Simulation summary

Crystal  Space group  Case  Functional  Computed energy band gap [eV]  lab value
ordered GeS0.5Se1.5  Pmn21, orthorhombic  -  r2SCAN+D3(BJ)  0.00  -
RhMgRbH6  F-43m, cubic  -  HSE06  4.26  -
V2ZnO6  Amm2, orthorhombic  at 2 GPa  r2SCAN  1.92  V2ZnO6 (C2/m) at ambient pressure: band gap 2.09 eV (powder, diffuse reflectance)
Ca4S3Se  P4/mmm  at 0.5 GPa  optB88-vdW  2.37  -
Al2NP  Pmc21  -  LDA  0.51  -
V3B4  Immm, orthorhombic  -  r2SCAN+rVV10+SOC  0.00  -
BaO4Br2  Ccce, orthorhombic  -  HSE06  3.25  -
ordered CdS0.2Se0.8  I4/mmm, tetragonal  -  BEEF-vdW  0.00  -
Al2Sc4CN  P-3m1, trigonal  -  HSE06  0.00  -
MgCd3S2Se2  R3m  at 1.5 GPa  HISS  2.26  -
AlSe  P63/mmc  -  HSE12s  0.00  -
monoclinic BaCO3  P21/m, monoclinic  at 4 GPa  r2SCAN  5.13  -